| Formula | Theory | Lattice constant a [Å] | Unit-cell parameter b [Å] | Lattice parameter c [Å] | experiment |
|---|---|---|---|---|---|
| orthorhombic ruthenium diboride | PBEsol | 2.852 | 4.626 | 4.023 | a = 2.867 Å (Quoted from Roof and Kempter, on the paper's own axes) |